According to PET-OMat-S (machine-learned potential), tetragonal Au₇Li [I4/mmm] has a shear modulus (Hill average) of 19.89 GPa, a Young's modulus (Hill average) of 56.43 GPa, an elastic constant C11 of 134.3 GPa, an elastic constant C12 of 111.7 GPa, an elastic constant C13 of 104.1 GPa and an elastic constant C33 of 129.9 GPa. According to SevenNet-l3i5 (machine-learned potential), Fe2Pd2Ni5 [C2/m] (-1.5% biaxial strain in the (010) plane) has a volume of 12 Å³/atom. According to optPBE-vdW, monoclinic Zr₂NbW₈ [C2/m] (at 6 GPa) has a density of states within about 0.4 eV of the Fermi level of 0.637 states/eV per atom. According to MACE-MPA-0 (machine-learned potential), triclinic ZnYAlSeTe₃ [P1] (remark: without LO-TO splitting) has a highest zone-center phonon frequency of 328 cm-1. According to DFT (PBEsol), tetragonal NaLiHgTe₂ [I4̄m2] has a lowest optical phonon at the zone centre (negative if imaginary) of 31.51 cm⁻¹. According to DFT (PBEsol), tetragonal URh₂Si₂ [I4/mmm] ((110) in-plane biaxial strain of +3.6%) has a lattice constant a of 4.007 Å, a lattice constant c of 10.38 Å, a density of 9.982 g/cm³, a mean distance to the nearest neighbour of 2.543 Å, a shortest distance from Si to its first shell of neighbours of 2.423 Å and a longest distance from Si to its first shell of neighbours of 2.462 Å. Measurements on unstrained URh2Si2 (ThCr2Si2 type, I4/mmm) find a = 4.009, c = 10.025 Å. At the PBE0 level, trigonal Ca₃Mg₂Cu₂P₄ [P3̄m1] shows an onset of strong absorption (10 per μm) of 3.209 eV, a reflectance at 589 nm of 25.74 %, a refractive index at 589 nm of 3.060, an extinction coefficient at 589 nm of 0.000, a refractive index at 193 nm of 2.418 and an extinction coefficient at 193 nm of 2.093. According to r2SCAN+D3(BJ), monoclinic C₂As₂F₁₂N₂Te₄ [P2₁/c] (at 2 GPa) (remark: doubtful) has a hole mass (harmonic mean over directions) of 2.703 m_e. According to HSE12s, InGa4AlN6 [P3] (-1.5% uniaxial strain along [0001]) has a calculated band gap of 3.2 eV. According to hybrid DFT (HSE06), monoclinic ordered YSi₁.₂₅Ge₀.₇₅ [C2] (at the lattice parameters of Y₄Sn₃Si₅) has a density of states within about 0.4 eV of the Fermi level of 0.352 states/eV per atom. According to DFT (r2SCAN), monoclinic In₆S₇ [P2₁/m] ((001) in-plane biaxial strain of +1.5%) has a lattice constant a of 9.307 Å, a lattice constant b of 3.967 Å, a lattice constant c of 17.13 Å, a density of 4.908 g/cm³, a mean distance to the nearest neighbour of 2.604 Å and a shortest distance from In to its first shell of neighbours of 2.522 Å. Experimentally, In6S7 (P21/m) has a = 9.088 Å (on the paper's own axes). At the DFT (r2SCAN) level, tetragonal CsRbReO₄ [I4̄] shows a mean electron effective mass of 1.77 m_e. At the HSEsol+SOC level, tetragonal NbRu₅RhAl₅ [I4̄m2] shows a volume of 13 Å³/atom. According to HSE03, Sc2W [I4/mmm] (on the lattice of U2W) has a density of states within about 0.2 eV of the Fermi level of 1.064 states/eV per atom and a mean Fermi velocity of 2.965 10⁵ m/s. At the DFT (r2SCAN) level, hexagonal CoCN₂ [P6₃/mmc] shows a density of states within about 0.2 eV of the Fermi level of 0.337 states/eV per atom, a shear modulus (Hill average) of 74.87 GPa, a Young's modulus (Hill average) of 197.0 GPa, an elastic constant C11 of 233.9 GPa, an elastic constant C12 of 84.55 GPa and an elastic constant C13 of 138.0 GPa. At the PET-OMat-S+D3(BJ) (machine-learned potential) level, elpasolite Cs₂KGaF₆ (uniaxial strain ∥ [001]: +1%) shows a volume of 19 Å³/atom. At the DFT (r2SCAN) level, rhombohedral Ba₆Ni₅O₁₅ [R32] (at 3 GPa) shows a volume of 14 Å³/atom. According to DFT-LDA, MgLi5 [P-62m] (remark: doubtful: it includes the strain energy of another functional's geometry) has a formation energy of 0.0 eV/atom. At the AM05 level, Ti5Fe4Au [P4/mmm] shows a density of states within about 0.2 eV of the Fermi level of 0.475 states/eV per atom. At the DFT (r2SCAN) level, orthorhombic BaTiBi₂ [Cmcm] shows a volume of 34 Å³/atom. At the DFT (r2SCAN) level, hexagonal TaIr₂ [P6₄22] shows a density of states within about 0.2 eV of the Fermi level of 0.894 states/eV per atom. According to ωB97X, triclinic C₄H₁₂F₄O₂Se₂Sn₂ [P1̄] (uniaxial strain ∥ [100]: +1.2%) has a calculated smallest direct gap of 9.608 eV. According to DFT (r2SCAN), tetragonal Hg₂SiTe₄ [I4̄2m] has a formation energy of -0.2 eV/atom. According to hybrid DFT (HSE06), tetragonal BeMnTe₂ [I4̄2d] (at the lattice parameters of BeZnTe₂) has a net magnetic moment of 1.2 μB/atom. At the WC level, tetragonal Pb₂GeO₄ [I4/mmm] shows a calculated band gap of 1.3 eV. According to DFT (r2SCAN), tetragonal ordered BaMg₀.₇₅Cd₀.₂₅ [P4/mmm] has a formation energy of -0.1 eV/atom. At the MACE-MPA-0 (machine-learned potential) level, cubic La₆C₂BiSb [Fm3̄m] shows a formation energy of -0.6 eV/atom. According to r2SCAN+D3(BJ)-ATM, monoclinic C₈H₆N₂S₆ [P2₁/c] (at 1.5 GPa) has a mean electron effective mass of 0.53 m_e. According to DFT (PBEsol), orthorhombic Fe₃CoPt₂Ni₂ [Pmmm] (uniaxial strain ∥ [100]: +0.75%) has a density of states within about 0.2 eV of the Fermi level of 0.772 states/eV per atom, a spin polarisation near the Fermi level of -40.20 %, a largest spin moment on one atom of 2.793 μB, an energy relative to the unstrained cell of 0.365 meV/atom and a uniaxial stress, positive in tension of 1.426 GPa. According to SevenNet-l3i5+D3(BJ) (machine-learned potential), monoclinic RbGdSeS [P2/m] has a bulk modulus of 40 GPa. According to PET-OMat-S (machine-learned potential), tetragonal HfRhPdZn [I4̄m2] has a bulk modulus of 167 GPa. At the DFT-LDA level, rhombohedral Ag₂Zn₃Ga₃ [R32] shows a calculated band gap of 0.0 eV.